First-principles data

compound; symmetry; system; functional; remark; result; measured
In2GaPSb2; I-4m2; -1% uniaxial strain along [001]; PBE0; -; calculated band gap 1.04 eV; -
Al6P5As; P-4m2; at 4 GPa; DFT (PBE); -; calculated band gap 1.38 eV; -
FeB-type titanium monosilicide; -; -; DFT (PBE); -; density of states within about 0.4 eV of the Fermi level 0.398 states/eV per atom; -
ZnCd₄MgTe₆; Cm, no. 8; +1% biaxial strain in the (001) plane, other dimensions held; r2SCAN meta-GGA; -; "mean distance to the nearest neighbour 2.786 Å; shortest distance from Zn to its first shell of neighbours 2.676 Å; longest distance from Zn to its first shell of neighbours 2.731 Å"; -
Zr₂HF; P-4m2, no. 115; at 6 GPa; r2SCAN meta-GGA; -; "density of states within about 0.2 eV of the Fermi level 0.407 states/eV per atom; mean Fermi velocity 3.560 10⁵ m/s"; -
Co3PtNi3; R3m; -1% uniaxial strain along [0001]; DFT (PBEsol); -; "density of states within about 0.2 eV of the Fermi level 1.263 states/eV per atom; spin polarisation near the Fermi level -72.84 %; largest spin moment on one atom 1.687 μB; energy relative to the unstrained cell 1.371 meV/atom; uniaxial stress, positive in tension -3.725 GPa"; -
Zn2Sn2P3As; C2; +2% biaxial strain in the (010) plane, other dimensions held; DFT (PBEsol); -; "mean distance to the nearest neighbour 2.444 Å; shortest distance from P to its first shell of neighbours 2.392 Å; longest distance from P to its first shell of neighbours 2.557 Å"; -
W₆C₅; C2/m, no. 12; +0.5% uniaxial strain along [100]; DFT-LDA; -; volume 10.7 Å³/atom; -
CoNiB₂; I-4m2, no. 119; -; r2SCAN meta-GGA; -; density of states within about 0.2 eV of the Fermi level 0.312 states/eV per atom; -
V₂TiWSi₄; Pmm2, no. 25; -; MACE-MPA-0 (machine-learned potential); doubtful: it relaxed to a cell whose proportions differ from the given one's by over 8%; energy of formation -0.28 eV/atom; -
ScGa2AlO6; R3; -; DFT-LDA; -; elastic Debye temperature 685.7 K; -
PtIrTaW; Pmm2, no. 25; -; MACE-MPA-0 (machine-learned potential); -; volume 15.7 Å³/atom; -
W3MoSe7Te; Cm; +3.38% shear strain between [001] and [010]; rVV10; -; mean electron mass 0.59 m_e; -
V₄CaO₈; R-3m, no. 166; -; DFT (PBEsol); -; energy of formation -2.53 eV/atom; -
Co₂AsI; -; two-dimensional structure; DFT-LDA; -; density of states within about 0.2 eV of the Fermi level 0.965 states/eV per atom; -
lonsdaleite elemental silicon; -; -; HSE06@PBE; -; calculated band gap 1.01 eV; band gap = 1.2 eV (4-layer polytype, optical transmission)
RbHSO4; P21/c; -; DFT (PBEsol); -; "shear modulus (Hill average) 7.25 GPa; Young's modulus (Hill average) 18.78 GPa; Poisson's ratio (Hill average) 0.296; longitudinal speed of sound in a polycrystal 2.908 km/s; transverse speed of sound in a polycrystal 1.565 km/s"; -
GaN (gallium(III) nitride); P6₃/mmc, no. 194; at 10 GPa; SCAN; -; volume 10.6 Å³/atom; GaN (P63mc) at ambient pressure: volume = 11.52 Å³/atom (diffraction)
TiSiN₂O; P2₁, no. 4; -; DFT (PBE); without LO-TO splitting; top optical phonon 928 cm-1; -
PbAlTe; R-3m, no. 166; -; DFT-LDA; -; volume 30.8 Å³/atom; -
SiSe₂ (silicon(IV) selenide); Ibam, no. 72; -; PBE+D3; -; calculated band gap 1.59 eV; SiSe2 (phase not stated): band gap = 2.4 eV
KNbO₃ (potassium niobium oxide); Pm-3m, no. 221; -1% biaxial strain in the (001) plane; DFT (PBE); -; volume 12.9 Å³/atom; unstrained KNbO3 (P4mm): volume = 12.98 Å³/atom (diffraction)
ordered Mg₀.₂₅Cd₀.₂₅Zn₀.₅O; Amm2, no. 38; +1.6% uniaxial strain along [010]; GW (G₀W₀@PBE); -; calculated band gap 1.72 eV; -
FeCl₂ (iron(II) chloride); C2/m, no. 12; +1.5% biaxial strain in the (001) plane; DFT (PBEsol); not the ground state; net moment 0.00 μB/atom; unstrained FeCl2 (R-3m): saturation moment per atom = 1.467 μB (single crystal, in a saturating field, 4.2 K, saturation magnetisation above the metamagnetic transition)